Calculated properties

According to r²SCAN, Sc₂MgBiO₆ (R3, no. 146) has a first-order pressure coefficient of the electronic gap of 1.1 meV/GPa, a computed band gap volume deformation potential of -0.16 eV, a computed derivative of the smallest direct gap with respect to ln V of -0.16 eV, a d ln μ/d ln V of the magnetic moment μ of 0.41 and a K of 149 GPa.

At the r²SCAN level, RhZnSr₃O₆ (R-3c, no. 167) shows a first-order pressure coefficient of the electronic gap of -11.2 meV/GPa, a computed band gap volume deformation potential of 1.31 eV, a computed derivative of the smallest direct gap with respect to ln V of 0.95 eV, a d ln μ/d ln V of the magnetic moment μ of 0.14 and a K of 118 GPa.

At the r²SCAN level, AlPrH₆ (R-3m, no. 166) (remark: 4f levels left out) shows a first-order pressure coefficient of the electronic gap of 19.1 meV/GPa, a computed band gap volume deformation potential of -1.36 eV, a computed derivative of the smallest direct gap with respect to ln V of -0.55 eV and a K of 71.0 GPa.

According to r2SCAN+rVV10, Sb₂Te₃ (C2/m, no. 12) has a first-order pressure coefficient of the electronic gap of -172 meV/GPa, a computed band gap volume deformation potential of 3.23 eV, a computed derivative of the smallest direct gap with respect to ln V of 3.85 eV and a K of 18.8 GPa. In the lab, Sb2Te3 (R-3m) shows a bulk modulus of 40 GPa (equation of state with B' = 4.0).

At the r2SCAN+U level, MnFe₃Cr₂P₆O₂₄ (P1, no. 1) shows a first-order pressure coefficient of the electronic gap of 7.4 meV/GPa, a computed band gap volume deformation potential of -1.14 eV, a computed derivative of the smallest direct gap with respect to ln V of -1.13 eV, a d ln μ/d ln V of the magnetic moment μ of 0.16 and a K of 154 GPa.

At the r²SCAN level, CaFe2O4-type In₂SrO₄ shows a first-order pressure coefficient of the electronic gap of 41.2 meV/GPa, a computed band gap volume deformation potential of -6.01 eV, a computed derivative of the smallest direct gap with respect to ln V of -5.52 eV and a K of 146 GPa.

According to r2SCAN+U, FeBiCa₂O₆ (C2/m, no. 12) has a first-order pressure coefficient of the electronic gap of 5.9 meV/GPa, a computed band gap volume deformation potential of -0.89 eV, a computed derivative of the smallest direct gap with respect to ln V of -3.23 eV, a d ln μ/d ln V of the magnetic moment μ of 0.02 and a K of 150 GPa.

According to r²SCAN, CuMgP (Pnma, no. 62) has a first-order pressure coefficient of the electronic gap of -4.4 meV/GPa, a computed band gap volume deformation potential of 0.44 eV, a computed derivative of the smallest direct gap with respect to ln V of -0.42 eV and a K of 101 GPa.

At the r²SCAN level, CrLiRbO₄ (P31c, no. 159) shows a first-order pressure coefficient of the electronic gap of 8.4 meV/GPa, a computed band gap volume deformation potential of -0.27 eV, a computed derivative of the smallest direct gap with respect to ln V of -0.19 eV and a K of 32.2 GPa.

According to r2SCAN+rVV10, GaAgP₂S₆ (C2, no. 5) has a first-order pressure coefficient of the electronic gap of -19.6 meV/GPa, a computed band gap volume deformation potential of 0.54 eV, a computed derivative of the smallest direct gap with respect to ln V of -0.50 eV and a K of 27.5 GPa.

According to r²SCAN, Mg₃CaGeN₄ (I4₁/a, no. 88) has a first-order pressure coefficient of the electronic gap of 44.0 meV/GPa, a computed band gap volume deformation potential of -5.09 eV, a computed derivative of the smallest direct gap with respect to ln V of -5.21 eV and a K of 116 GPa.

According to r²SCAN, Al₂₂Mg₇O₄₀ (Cm, no. 8) has a first-order pressure coefficient of the electronic gap of 40.3 meV/GPa, a computed band gap volume deformation potential of -8.20 eV, a computed derivative of the smallest direct gap with respect to ln V of -8.15 eV and a K of 204 GPa.

According to r²SCAN, BaSi₇N₁₀ (Pc, no. 7) has a first-order pressure coefficient of the electronic gap of 6.8 meV/GPa, a computed band gap volume deformation potential of -1.19 eV, a computed derivative of the smallest direct gap with respect to ln V of -2.10 eV and a K of 176 GPa.

At the r²SCAN level, KGeON (Pca2₁, no. 29) shows a first-order pressure coefficient of the electronic gap of 77.5 meV/GPa, a computed band gap volume deformation potential of -6.31 eV, a computed derivative of the smallest direct gap with respect to ln V of -6.28 eV and a K of 81.5 GPa.

According to r²SCAN, Cs₂HAsO₄·2H₂O (P2₁/c, no. 14) has a first-order pressure coefficient of the electronic gap of 150 meV/GPa, a computed band gap volume deformation potential of -3.70 eV, a computed derivative of the smallest direct gap with respect to ln V of -3.85 eV and a K of 24.7 GPa.

At the r2SCAN+rVV10 level, Sn₂BF₇ (Pnma, no. 62) shows a first-order pressure coefficient of the electronic gap of -54.2 meV/GPa, a computed band gap volume deformation potential of 1.05 eV, a computed derivative of the smallest direct gap with respect to ln V of 0.92 eV and a K of 19.3 GPa.